{"compound": "C49 ZrSi2", "method": "r2SCANh", "V/N [Å³ per atom]": 16.6, "experiment": "volume 16.79 Å³/atom (diffraction)"}
{"compound": "calcite-type VBO3", "space_group": "R-3c", "method": "r2SCAN+U", "V/N [Å³ per atom]": 9.0, "experiment": "volume 8.64 Å³/atom (diffraction)"}
{"compound": "trigonal PtSe2", "space_group": "P-3m1", "method": "HSEsol", "V/N [Å³ per atom]": 21.2, "experiment": "volume 20.18 Å³/atom (diffraction)"}
{"compound": "CdCl2-type NiI2", "space_group": "R-3m", "method": "B3LYP", "remark": "it relaxed far from the starting structure", "V/N [Å³ per atom]": 46.5}
{"compound": "rhombohedral Zn2In2S5", "space_group": "R3m", "method": "HSE06", "V/N [Å³ per atom]": 22.3, "experiment": "volume 22.00 Å³/atom (diffraction)"}
{"compound": "MoPt2-type VPt2", "method": "r2SCAN+D3", "V/N [Å³ per atom]": 14.3, "experiment": "volume 14.39 Å³/atom (diffraction)"}
{"compound": "cubic Ca3Fe2Si3O12", "space_group": "Ia-3d", "method": "PBE+D3", "V/N [Å³ per atom]": 11.1, "experiment": "volume 10.98 Å³/atom (350 K, diffraction)"}
{"compound": "orthorhombic Rb(H2SeO3)(HSeO3)", "space_group": "P212121", "method": "revTPSS", "V/N [Å³ per atom]": 14.9, "experiment": "volume 13.74 Å³/atom (diffraction)"}
{"compound": "monoclinic AuTeI", "space_group": "P21/c", "method": "optB88-vdW", "V/N [Å³ per atom]": 33.5, "experiment": "volume 32.36 Å³/atom (diffraction)"}
{"compound": "Be4B", "space_group": "P4/nmm", "method": "PBEsol, at 300 K with vibrations, on the crystal relaxed again in that", "V/N [Å³ per atom]": 7.9, "experiment": "volume 8.00 Å³/atom (diffraction)"}
{"compound": "GdB6", "space_group": "Pm-3m", "method": "optB86b-vdW", "V/N [Å³ per atom]": 9.9, "experiment": "volume 9.93 Å³/atom (diffraction)"}
{"compound": "rhombohedral K2Mg(CO3)2", "space_group": "R-3m", "method": "PBE+D3", "V/N [Å³ per atom]": 12.2}
{"compound": "tetragonal WSi2", "space_group": "I4/mmm", "method": "OFR2", "V/N [Å³ per atom]": 13.4, "experiment": "volume 13.48 Å³/atom (diffraction)"}
{"compound": "hexagonal Laves phase CaMg2", "method": "OFR2", "V/N [Å³ per atom]": 27.4, "experiment": "volume 28.62 Å³/atom (diffraction)"}
{"compound": "wurtzite-derived BeSiN2", "method": "SCAN", "V/N [Å³ per atom]": 8.3, "experiment": "volume 8.36 Å³/atom (diffraction)"}
{"compound": "tetragonal Pt2Si", "space_group": "I4/mmm", "method": "vdW-DF3-opt2", "V/N [Å³ per atom]": 15.6, "experiment": "volume 15.49 Å³/atom (diffraction)"}
{"compound": "orthorhombic SrHfO3", "space_group": "Pnma", "method": "r²SCAN", "V/N [Å³ per atom]": 13.7}
{"compound": "MnP-type NiSi", "space_group": "Pnma", "method": "vdW-DF-cx", "V/N [Å³ per atom]": 11.9, "experiment": "volume 12.15 Å³/atom (diffraction)"}
{"compound": "orthorhombic Cr3C2", "space_group": "Pnma", "method": "MS2", "V/N [Å³ per atom]": 8.8, "experiment": "volume 9.02 Å³/atom (diffraction)"}
{"compound": "β-MnS", "method": "optB88-vdW", "V/N [Å³ per atom]": 20.4, "experiment": "volume 21.95 Å³/atom (diffraction)"}
{"compound": "zero-dimensional perovskite Cs4PbBr6", "space_group": "R-3c", "method": "optB88-vdW", "V/N [Å³ per atom]": 42.1, "experiment": "volume 42.74 Å³/atom (293 K, diffraction)"}
{"compound": "Sn2P2Se6", "space_group": "P21/c", "method": "r2SCAN+D4", "V/N [Å³ per atom]": 26.4, "experiment": "volume 25.25 Å³/atom (diffraction)"}
{"compound": "eta-AuSn4", "space_group": "Ccce", "method": "revPBE+D3", "V/N [Å³ per atom]": 24.7, "experiment": "AuSn4 (Aea2): volume 24.84 Å³/atom (diffraction)"}
{"compound": "chalcopyrite LiInTe2", "method": "r²SCAN", "V/N [Å³ per atom]": 33.8}